Calculated properties

According to PBE, a sheet of HfSnSe2Te2 (remark: doubtful) has a work function of 5.4 eV.
According to RPBE, ordered NiGe0.5Si0.5 (space group Pmn2_1, no. 31) has a calculated band gap of 0.0 eV.
At the HSE06@PBE level, Cd4CF4 (space group I4/mmm, no. 139) shows a calculated band gap of 2.3 eV.
At the PBEsol level, ordered Si0.5Ge0.25Sn0.25 (space group Pmm2, no. 25) (sheared by +4.5% between the [100] and [001] axes) (remark: without LO-TO splitting) shows a highest-frequency Γ mode without LO–TO splitting of 449 cm⁻¹.
At the HSE06@PBE level, ordered GaSe0.5S0.5 (space group P3m1, no. 156) shows a calculated band gap of 1.9 eV.
At the PBE level, LaRu3Si2 (space group P6/mmm, no. 191) (at 8 gigapascals) shows a lattice parameter a of 5.609 Å, a unit-cell parameter c of 3.557 Å, a calculated density of 8.538 g cm⁻³, a mean nearest-neighbour distance of 2.544 Å, a shortest bond length from Ru to its first coordination sphere of 2.405 Å and a first-shell Ru bond distance (max.) of 2.405 Å. In the lab, LaRu3Si2 (P6/mmm) at ambient pressure shows a = 5.676, c = 3.558 Å (powder XRD at room temperature).
At the optB88-vdW level, WNbCrN3 (space group Imm2, no. 44) shows a calculated band gap of 0.0 eV.
According to r²SCAN, MgCdZnO3 (space group P3m1, no. 156) (+2% equibiaxial strain in (11-20), other strain components zero) has a calculated band gap of 1.4 eV.